TiNi4Ga (Cmmm) was studied in HSE06, where its cell volume per atom equals 12 Å³ per atom.
HgCdMgS3 (Imm2) was studied in PET-MAD-S 1.6 (machine-learned potential), where its cell volume per atom equals 25 Å³ per atom.
Cu2Pd (C2/m) (8 GPa) was studied in HSE06, where its cell volume per atom equals 12 Å³ per atom.
Within SevenNet-0 (machine-learned potential), CuCaTeF (P4/nmm) (-1.5% equibiaxial strain in (001)) is found to have a cell volume per atom of 19 Å³ per atom.
Within AM05, CaZnSi2 (R-3m) is found to have a cell volume per atom of 19 Å³ per atom.
Within r2SCAN, Ca2BN2I (R-3m) is found to have a cell volume per atom of 20 Å³ per atom.
Within HSE06, ZrTaMo2Ge2 (P4mm) is found to have a cell volume per atom of 17 Å³ per atom.
Within r2SCAN, Zr2HfSc (P4/mmm) is found to have a cell volume per atom of 23 Å³ per atom.
Within CAM-B3LYP+SOC, Ga2B4As3Sb3 (P3m1) is found to have a cell volume per atom of 19 Å³ per atom.
Ba3CoN2O (P4/mmm) was studied in SevenNet-0 (machine-learned potential), where its cell volume per atom equals 22 Å³ per atom.
Mg3Sb2 (P-3m1) (under uniaxial strain of +1.5% in the [0001] direction) was studied in PET-OMat-S (machine-learned potential), where its cell volume per atom equals 27 Å³ per atom. Experimentally, unstrained Mg3Sb2 (P-3m1) has a volume of 26.18 Å³/atom (diffraction).
Hg2CdSTe2 (C222) was studied in r2SCAN, where its cell volume per atom equals 29 Å³ per atom.
Sn2AuNi2 (P3m1) (9 GPa) was studied in HSE12, where its cell volume per atom equals 16 Å³ per atom.
AuBa2O2Cl (R-3m) was studied in LDA+U, where its cell volume per atom equals 24 Å³ per atom.
InNaS (Cmcm) was studied in PET-MAD-S 1.6 (machine-learned potential), where its cell volume per atom equals 25 Å³ per atom.
Within r2SCAN, CdCaBaSe3 (Cmcm) is found to have a cell volume per atom of 29 Å³ per atom.
Within r2SCAN, Ti3C2Ge MAX phase (+0.8% equibiaxial strain in (0001)) is found to have a cell volume per atom of 12 Å³ per atom.
AlAuIn2Sb2P2 (P1) was studied in PET-OMat-S (machine-learned potential), where its cell volume per atom equals 27 Å³ per atom.
Pb3SnSTe3 (Pmm2) was studied in HSE06, where its cell volume per atom equals 33 Å³ per atom.
Within r²SCAN+SOC, MgHfAg4 (Cmmm) is found to have a cell volume per atom of 18 Å³ per atom.
fluorite-type Al2Pt (Fm-3m) (under uniaxial strain of -3.6% in the [001] direction) was studied in OFR2, where its cell volume per atom equals 17 Å³ per atom. As measured, unstrained Al2Pt (Fm-3m) has a volume of 17.20 Å³/atom (diffraction).
NbTa2Na3O9 (Cmmm) was studied in r²SCANh, where its cell volume per atom equals 12 Å³ per atom.
Within HSE06, SnCuP2 (I-42d) is found to have a cell volume per atom of 21 Å³ per atom.
Within HSEsol+SOC, ZrHfY4N6 (C2/m) (-2.4% equibiaxial strain in (001)) is found to have a cell volume per atom of 13 Å³ per atom.
beta-cristobalite SiO2 (I-42d) was studied in PET-OMat-S (machine-learned potential), where its cell volume per atom equals 16 Å³ per atom. As measured, SiO2 (P3221) has a volume of 12.56 Å³/atom (diffraction).
Mo2VNb (P4/mmm) was studied in r2SCAN, where its cell volume per atom equals 16 Å³ per atom.
Within PBEsol, LaMgNO (P4/mmm) is found to have a cell volume per atom of 15 Å³ per atom.
Within r2SCAN, InK5O2S (P4/mmm) is found to have a cell volume per atom of 29 Å³ per atom.
GeSi2 (I-4m2) (-1% biaxial strain in the (001) plane) was studied in PBEsol, where its cell volume per atom equals 21 Å³ per atom.
Ti3VC2 (R-3m) was studied in MACE-MPA-0 (machine-learned potential), where its cell volume per atom equals 13 Å³ per atom.
Within PET-OMat-S (machine-learned potential), AlCuBe2Te4 (I-42m) is found to have a cell volume per atom of 25 Å³ per atom.
Within r2SCAN, CaAg2As2 (I4/mmm) is found to have a cell volume per atom of 21 Å³ per atom.